Simulation summary

TaNbO5 [Cm]; vdW-DF-C09; calculated bandgap 1.93 eV
In2AlSb3 [P3m1]; PET-MAD-S 1.6 (machine-learned potential); cell volume per atom 33.1 Å3/atom
PtHgIn [P42/mmc], gold replacing platinum (Au(Pt)), 25% Au-doped; r2SCAN meta-GGA (remark: doubtful: the k-mesh, or the interpolation on it, may be too coarse); DOS near EF (about ±0.4 eV) 0.364 states/eV per atom
CoTe2 [Pnnm], (010) surface plane, 12.4 Å thick film; r2SCAN meta-GGA; calculated bandgap 0.00 eV [experimental value: bulk CoTe2 (Pnnm): band gap = 0 eV (a metal, no gap)]
WMoSSe3 [P3m1], tellurium replacing selenium (Te(Se)) (site 1 of 3), site fraction 1/12; rev-vdW-DF2; lattice parameter along the a axis 3.282 Å; cell parameter along the c axis 12.99 Å; average of the 3 shortest interatomic distances from the doping site 2.714 Å; volume change per atom 1.631 %
BiSb3Se4Te2 [Pm], sheet, 2-layer slab; PBE+D3(BJ); electron affinity χ 4.66 eV
Na3BSe3 [C2/c]; LDA+SOC; calculated bandgap 1.92 eV
rutile HfO2 [P42/mnm], (001) surface plane, 6.4 Å thick film; GGA-PBEsol; electron affinity χ 2.27 eV [experimental value: HfO2 (phase not stated): electron affinity = 2.5 eV]
PdPtGeSi [Cm]; DFT-LDA; mean bond length at the Pd site for 10-fold coordination 2.675 Å; mean bond length at the Pt site for 10-fold coordination 2.673 Å
Ga4TeSe2S [P3m1], neutral tellurium-on-gallium antisite (Te(Ga)) (site 2 of 4), pure-element reservoirs, 32-atom supercell; PBE+D3(BJ) (remark: doubtful); E_f 2.44 eV
zinc-blende ZnSe [F-43m], (110) surface, 10.0 Å film; GGA-PBE; electron affinity χ 3.73 eV [experimental value: electron affinity = 4.12 eV ((110) face, photoemission ionisation energy minus band gap)]
In2GaAlO6 [P-6m2], neutral O vacancy (next to 3 Al), 30-atom cell, from the pure elements; MACE-MPA-0 (machine-learned potential); E_f 6.14 eV
TaMo2ReS8 [Pmm2], neutral tantalum-on-molybdenum antisite (Ta(Mo)) (site 2 of 2), 24-atom supercell; PBE+D3(BJ); average nearest-neighbor outward relaxation at the defect site 0.026 Å; greatest distance moved by any host atom 0.033 Å
AlInGa2P4 [I-42m]; PBE0@PBE; calculated bandgap 2.94 eV
AgInTe2 [R-3m], (11-20) surface plane, 6.3 Å thick film; optB88-vdW; DOS near EF (about ±0.2 eV) 0.545 states/eV per atom
Cu2FeGeS4 [Fmm2], indium replacing iron (In(Fe)), site fraction 1/4; GGA-PBE; lattice parameter along the a axis 7.620 Å; lattice constant b 7.615 Å; cell parameter along the c axis 10.70 Å; average of the 4 shortest interatomic distances from the doping site 2.506 Å; volume change per atom 2.633 %
Ca2CuO2Br2, S substituting for Br in a sheet, 1 in 8; GGA-PBEsol; WF 5.75 eV
WMo6C7 [P-6m2]; GGA-PBEsol; DOS near EF (about ±0.4 eV) 0.214 states/eV per atom
WVS2Se2 [P3m1], neutral selenium-on-sulfur antisite (Se(S)) (next to 3 V), pure-element reservoirs, 24-atom supercell; vdW-DF-cx (remark: doubtful: it includes the strain energy of another functional's geometry); E_f 0.56 eV
Y2Pd2Pb [P4/mbm], (100) surface plane, 7.7 Å thick film; GGA-PBEsol; surface energy 1.33 J/m2
Al3GaPN3 [P63mc]; GGA-PBE; orientationally averaged effective hole mass (harmonic average) 0.566 m0; alloy formation enthalpy from the P63mc parent compounds Al3GaN4 and Al3GaP4 159.7 meV atom⁻¹
Al3PAs2 [Imm2]; GGA-PBEsol; calculated largest Eg near the Fermi energy 1.338 eV; calculated electronic gap between occupied and empty levels 1.338 eV
Pb4CdSTe4 [R3m], (11-20) surface, 6.6 Å film; HSE06 hybrid DFT; electron affinity χ 4.11 eV
InBPAs [P3m1]; GGA-PBEsol; cell volume per atom 19.0 Å3/atom